DFT results

PBE+D3(BJ) run on MgZnCl4 (C2/m) (remark: without LO-TO splitting) finished: maximum zone-center phonon frequency (no LO-TO splitting) = 325 cm^-1
r2SCAN meta-GGA run on RuCoGeSi (P2₁, No. 4), (100) facet, 13.9 Å film (remark: doubtful) finished: work function = 4.36 eV
PBE+D3(BJ) run on ordered BeCd₀.₅Zn₀.₅TeSe (Cm, No. 8) finished: energy of mixing ΔE_mix (reference states: Be₂CdZnTe₄ and Be₂CdZnSe₄, both in space group Cm) = 24.03 meV per atom
DFT (PBEsol) run on Ga₂NAs (P3m1, No. 156), (112̄0) facet, 5.4 Å film finished: valence band maximum below the vacuum level = 5.07 eV
MACE-MPA-0 (machine-learned potential) run on SrTiO3 (P4mm), neutral O vacancy (4-fold site), 40-atom cell, from the pure elements finished: defect formation enthalpy ΔH_f = 4.69 eV
DFT (PBE) run on Sc5In3N8 (Cm), Cd substituting for In (site 1 of 3), 1 in 6 finished: length of lattice vector a = 14.18 Å, unit cell dimension b = 3.256 Å, c = 10.77 Å, average distance from the impurity site to the 6 nearest atoms = 2.400 Å, change in average atomic volume = 0.406 %
DFT (PBE) run on InBP2 (R3m), (11-20) surface, 5.4 Å film finished: EA = 4.17 eV
r2SCAN meta-GGA run on B6P5As (Cm) finished: length of lattice vector a = 10.72 Å, unit cell dimension b = 3.234 Å, c = 9.150 Å
r2SCAN meta-GGA run on L10 MnGa, (110) facet, 11.5 Å film finished: computed band gap = 0.00 eV
optB88-vdW run on ScInN2 (P3m1), (11-20) surface, 3.5 Å film finished: EA = 3.30 eV
DFT (PBE) run on ordered In₀.₅Al₀.₅As₀.₅Sb₀.₅ (R3m, No. 160), (112̄0) facet, 3.9 Å film finished: EA = 3.86 eV
r2SCAN meta-GGA run on YSc₂N₃ (I4/mmm, No. 139) finished: length of lattice vector a = 3.302 Å, c = 13.91 Å
DFT (PBEsol) run on rock-salt SnSb (Fm3̄m, No. 225), In atom occupying a Sb lattice site, 1 in 16 finished: length of lattice vector a = 6.088 Å, average distance from the impurity site to the 6 nearest atoms = 3.062 Å, change in average atomic volume = -0.101 %
EAM (force field) run on 4H-Ag (P6₃/mmc, No. 194), (101̄0) facet, 4.9 Å film finished: specific surface energy = 0.65 J/m^2 [experiment: Ag (Fm-3m): mean surface energy = 1.14 J/m² (crystal-vapour)]
DFT-LDA run on ordered Na₀.₅Li₀.₅S (C2/m, No. 12) (remark: doubtful) finished: directionally averaged hole effective mass (harmonic mean) = 1.230 mₑ
revPBE run on CuSn₄ (Ccce, No. 68), (110) facet, 11.1 Å film (remark: doubtful) finished: near-Fermi-level density of states (DOS, window half-width ≈ 0.2 eV) = 0.451 states/eV per atom
DFT-LDA run on HfZrNbN₃ (Imm2, No. 44), (010) facet, 8.9 Å film (remark: doubtful: it includes the strain energy of another functional's geometry) finished: specific surface energy = 1.97 J/m^2
HSE03 run on rock-salt SrSe (Fm-3m) finished: computed band gap = 2.87 eV [experiment: band gap = 3.81 eV (single crystal, optical spectra)]
AM05 run on HfZrN (Cmmm, No. 65), (100) facet, 3.7 Å film finished: near-Fermi-level density of states (DOS, window half-width ≈ 0.2 eV) = 0.776 states/eV per atom
PBE+D3(BJ) run on MoVS₂Te₂ (P3m1, No. 156), neutral H at an interstitial site, 24-atom cell finished: near-Fermi-level density of states (DOS, window half-width ≈ 0.4 eV) = 0.285 states/eV per atom, spin polarization P close to the Fermi level = -13.55 %, net spin magnetisation per cell = 1.992 Bohr magnetons, largest on-site spin moment = 0.553 Bohr magnetons
DFT (PBEsol) run on ThCo₂ (P6/mmm, No. 191) finished: near-Fermi-level density of states (DOS, window half-width ≈ 0.4 eV) = 1.347 states/eV per atom
PET-MAD-S 1.6 (machine-learned potential) run on Mg₃CuO₄ (Pm3̄m, No. 221), Ga atom occupying a Cu lattice site, 1 in 4 finished: energy of substitution = -2.53 eV
DFT (PBE) run on GaAl₂As₃ (Imm2, No. 44), (100) facet, 4.0 Å film finished: EA = 3.70 eV
DFT-LDA run on FeCoSi₄ (R3̄m, No. 166), (112̄0) facet, 7.6 Å film (remark: doubtful: it includes the strain energy of another functional's geometry) finished: specific surface energy = 1.98 J/m^2
PBE+D3(BJ) run on Al₃PAsSb (P3m1, No. 156), (112̄0) facet, 8.2 Å film finished: valence band maximum below the vacuum level = 5.11 eV
DFT (PBEsol) run on CdZn₂O₃ (P3m1, No. 156), N atom occupying an O lattice site (next to 4 Zn), 16.7% N (remark: doubtful) finished: net spin magnetisation per cell = 0.237 Bohr magnetons, largest on-site spin moment = 0.101 Bohr magnetons
HSE06@PBE run on MgGeN₂ (P3m1, No. 156), (112̄0) facet, 8.1 Å film finished: EA = 3.98 eV
PBE+D3 run on La₂AgCuSi₂ (P6̄m2, No. 187), In atom occupying an Ag lattice site, 1 in 4 finished: near-Fermi-level density of states (DOS, window half-width ≈ 0.4 eV) = 0.647 states/eV per atom
HSE06@PBE run on InGaAlAs₃, (112̄0) slab, about 8 Å thick (on the ordered crystal's own axes), with N for the outermost As finished: valence band maximum below the vacuum level = 5.45 eV
DFT-LDA run on NbSi₂C₃ (P3m1, No. 156), (112̄0) facet, 4.7 Å film (remark: doubtful: it includes the strain energy of another functional's geometry) finished: specific surface energy = 2.53 J/m^2
DFT (PBE) run on AlB2-type VB₂, (112̄0) facet, 4.5 Å film finished: near-Fermi-level density of states (DOS, window half-width ≈ 0.2 eV) = 0.504 states/eV per atom
DFT (PBEsol) run on FeB-type YNi, (010) facet, 4.1 Å film (remark: doubtful) finished: near-Fermi-level density of states (DOS, window half-width ≈ 0.2 eV) = 0.466 states/eV per atom